hybrid DFT (HSE06) run on MoO3·2H2O in P21, #4 finished: calculated band gap = 3.40 eV
r2SCAN, of the electrons alone, at long wavelengths run on Na3GaAl2F12 in C2 finished: RI = 1.333, linear birefringence = 0.014
DFT (PBEsol) run on Ag2CdPd in P4/mmm, #123 finished: e-ph-limited resistivity at room temperature, minimised over current direction = 3.07 μΩ·cm, ratio of the largest to the smallest principal resistivity = 1.88, electron-phonon resistivity at 77 K in the Ziman approximation = 0.69 μΩ·cm, phonon-limited TCR at room temperature = 0.35 % per K, Drude relaxation time at room temperature = 34.0 fs, unscreened plasma energy ħω_p calculated with the PBEsol functional = 6.29 eV
DFT (r2SCAN) run on MgSiZn in P4/nmm, #129 finished: formation energy per atom = -0.03 eV atom⁻¹
hybrid DFT (HSE06) run on BaO2Rb2 in P-3m1, #164 finished: calculated band gap = 1.22 eV
DFT (r2SCAN) run on ordered Hg0.25Zn0.75Se in Pmm2, #25 finished: me* = 0.10 mₑ
hybrid DFT (HSE06) run on BiNa2Se4Tl in R-3m, #166 finished: calculated band gap = 0.99 eV
DFT (PBE) run on Zr2IrCu in Fm-3m finished: calculated density = 10.20 g/cc, decomposition energy (negative if stable) = 43 meV atom⁻¹, cohesive energy Ec = 6.33 eV atom⁻¹, N(EF) = 0.87 per eV per atom
DFT (r2SCAN) run on B2 CoGa finished: atomic volume = 11.7 Å^3/atom [experimental value: volume 11.98 Å³/atom (diffraction)]
hybrid DFT (HSE06) run on AgS3ScZn in R3m, #160 finished: calculated minimum direct band gap = 2.58 eV
PBEsol, from the optical spectrum run on Ca2S3Th in P-3m1, #164, wavelength: 633, thickness: 200 finished: Drude plasma energy ħω_p = 2.92 eV
DFT (r2SCAN) run on NaO6VW in P-1, #2 finished: net spin moment = 0.00 Bohr magnetons per atom